First-principles data

1. Co3NiSi8 (Pmmm), under uniaxial strain of +2% in the [001] direction: DFT-PBE mean atomic volume 13 A^3/atom
2. Ge2N2O (Cmc2_1), ε_biax = -2% in the (010) plane: revPBE+D3(BJ) mean atomic volume 13 A^3/atom; vs expt.: unstrained Ge2N2O (Cmc21): volume 13.68 Å³/atom (diffraction)
3. silicon-XII: PET-OMAD-S (machine-learned potential) mean atomic volume 18 A^3/atom; vs expt.: Si (Fd-3m): volume 20.02 Å³/atom (diffraction)
4. NbSSe (R3m), -1.6% biaxial strain in the (0001) plane: GFN1-xTB (tight binding) mean atomic volume 16 A^3/atom
5. GePbC (P3m1): PET-OMAD-S (machine-learned potential) mean atomic volume 19 A^3/atom
6. zincblende Si0.5Ge0.5: DFT (r2SCAN) mean atomic volume 21 A^3/atom
7. CdIrO6Sr3 (R-3c), ε_biax = -1.6% in the (0001) plane: DFT (LDA) mean atomic volume 13 A^3/atom
8. rocksalt titanium carbide, external pressure of 2.5 GPa: DFT-PBE mean atomic volume 10 A^3/atom; vs expt.: TiC (Fm-3m) at ambient pressure: volume 10.13 Å³/atom (diffraction)
9. NiAs-type SnCu (P63/mmc), -4.5% uniaxial strain along [0001]: DFT (LDA) mean atomic volume 17 A^3/atom; vs expt.: unstrained SnCu (P63/mmc): volume 19.33 Å³/atom (diffraction)
10. CoGeNiSi (Pmmm), external pressure of 6 GPa: MACE-MPA-0 (machine-learned potential) mean atomic volume 11 A^3/atom
11. O6SnSr2Ti (I4/m): AM05 mean atomic volume 13 A^3/atom
12. La4NiOS6 (P6_3mc): PET-OMat-S (machine-learned potential) mean atomic volume 22 A^3/atom
13. In4AlPSb4 (P4mm), at 2 GPa: DFT-PBEsol mean atomic volume 25 A^3/atom
14. Zr4CdAlC2 (P-6m2): PET-OMAD-S (machine-learned potential) mean atomic volume 17 A^3/atom
15. Li6SiWTe8 (P-42m), -0.8% biaxial strain in the (001) plane: PET-MAD-S 1.6 (machine-learned potential) mean atomic volume 35 A^3/atom
16. B2 AuMg (Pm-3m): DFT-PBE mean atomic volume 18 A^3/atom; vs expt.: volume 17.48 Å³/atom (diffraction)
17. AlGaIn2O6 (Cm), ε_biax = +1.5% in the (001) plane: DFT-PBEsol mean atomic volume 12 A^3/atom
18. SiSn (C2/c), +1% biaxial strain in the (001) plane: DFT (r2SCAN) mean atomic volume 27 A^3/atom
19. InGa3P3As (P3m1): PET-OMAD-S (machine-learned potential) mean atomic volume 22 A^3/atom
20. CuAlSn2O6 (Pmm2): MACE-MPA-0 (machine-learned potential) mean atomic volume 12 A^3/atom
21. AlGaInN3 (Cm), ε_biax = -1.2% in the (010) plane: PET-OMat-S (machine-learned potential) mean atomic volume 13 A^3/atom
22. orthorhombic platinum monogermanide, under uniaxial strain of -1% in the [010] direction: DFT-PBEsol mean atomic volume 16 A^3/atom; vs expt.: unstrained PtGe (Pnma): volume 16.08 Å³/atom (diffraction)
23. La2O9V2 (C2/m), external pressure of 5 GPa: DFT-PBEsol mean atomic volume 13 A^3/atom
24. BInP2 (P-4m2): PET-OMat-S (machine-learned potential) mean atomic volume 18 A^3/atom
25. Ti3Ta3Al2C4 (P-3m1), +2.4% biaxial strain in the (0001) plane: DFT-PBE mean atomic volume 14 A^3/atom
26. Y2HfGeO7 (Cm), at 2.5 GPa: DFT (r2SCAN) mean atomic volume 12 A^3/atom
27. CsCl-type AlIr, external pressure of 4 GPa: MACE-MPA-0 (machine-learned potential) mean atomic volume 13 A^3/atom
28. In6P5As (C222): PET-OMAD-S (machine-learned potential) mean atomic volume 26 A^3/atom
29. Al6SiGe (P-6m2), -1.5% uniaxial strain along [1-100]: PET-OMAD-S (machine-learned potential) mean atomic volume 16 A^3/atom
30. C4Hf3Nb3 (P3m1), external pressure of 5 GPa: DFT (r2SCAN) mean atomic volume 14 A^3/atom
31. PbZnTe2 (P-4m2): PET-OMat-S (machine-learned potential) mean atomic volume 38 A^3/atom
32. SSeSn (P6_3mc): PBE+D3(BJ) mean atomic volume 24 A^3/atom